DFT results

LuNaO2 in R-3m, rhombohedral, neutral oxygen vacancy defect by r2SCAN => vacancy-induced change in total magnetic moment 0.00 μB
Ba2O3 (001) surface in P4/nmm, tetragonal by r2SCAN => surface energy σ 0.3 J m⁻²
Mg5Zn4O9 in C2/m by r2SCAN => shear modulus μ 104 GPa, elastic modulus 261 GPa
Cu35Ge4Ni in Pmm2, orthorhombic by PBEsol => total magnetic moment per atom 0.0 μB/atom
MoTc2V6 in I4/mmm, tetragonal by r2SCAN => shear modulus μ 84 GPa, elastic modulus 224 GPa
Fe3GaLa6Mn4O24Sr in R3, rhombohedral by HSE06 => theoretical VBM–CBM gap 3.1 eV
Al12Ti (1131) surface in Cmmm, orthorhombic by r2SCAN (remark: on (1 13 1), next to Al) => adsorption energy ΔE_ads of N2 dissociated into neighboring fragments, calculated with r2SCAN -3.22 eV
PtTcP8F24 in P-43m, (310) surface by r²SCAN+rVV10 (remark: perhaps lowered by a distortion) => surface energy σ 0.1 J m⁻²
Mg3Mn2O6 in C2/m, monoclinic by r²SCAN+U => crystallographic density Dx 4.06 g cm⁻³, decomposition energy (negative if stable) 28 meV/atom
TaBr3 in Pm-3m by r²SCAN+rVV10 => cell volume per atom 32 Å³/atom
O7Sn2Sr3 in Cmcm, orthorhombic by HSE06 => theoretical VBM–CBM gap 4.1 eV
GdHg7PS7Se8Zn8 in Cm, monoclinic by HSE06 => theoretical direct band gap 1.42 eV
AgCdSCl in P-4m2 by HSE06+D3 => heat of formation -0.6 eV/atom
AgBaLiS4Sn in I-4, tetragonal by r²SCAN+rVV10 => total magnetic moment per atom 0.0 μB/atom
MnB in Cmcm by PBEsol => theoretical VBM–CBM gap 0.0 eV [experimental value: MnB (Pnma): band gap 0 eV (a metal, no gap)]
KNaBa7Al12O24Te in Pm by r2SCAN => bulk modulus 83 GPa
C2Hf3N in P-3m1, trigonal by r2SCAN => crystallographic density Dx 12.99 g cm⁻³, decomposition energy (negative if stable) 7 meV/atom, cohesive energy 7.94 eV/atom, density of states at the Fermi level 0.15 per eV per atom
CTa3V3 (211) surface in Fd-3m, cubic by r2SCAN => surface energy σ 3.1 J m⁻²
LaWN3 in R3c by r2SCAN => degree of flatness of the equilibrium particle shape 1
Al2Cs3F6H3 (0001) surface in P63/mmc, hexagonal by band alignment in G0W0 (on r²SCAN's bands) => IP (G0W0, most stable surface) 7.99 eV, G0W0 electron affinity of the most stable surface -0.42 eV
Bi3InO6 in Ia-3, cubic by r2SCAN => total magnetic moment per atom 0.0 μB/atom
L12 lanthanum tristannide (111) surface by r2SCAN => vacuum work function 3.6 eV
Lu2OsAl3 in P63/mmc, (11-20) surface by r2SCAN => vacuum work function 3.9 eV
O3SnTi in P42/n, tetragonal by r²SCAN+U => theoretical VBM–CBM gap 1.7 eV [experimental value: O3SnTi (R-3): band gap 1.82 eV (powder, diffuse reflectance)]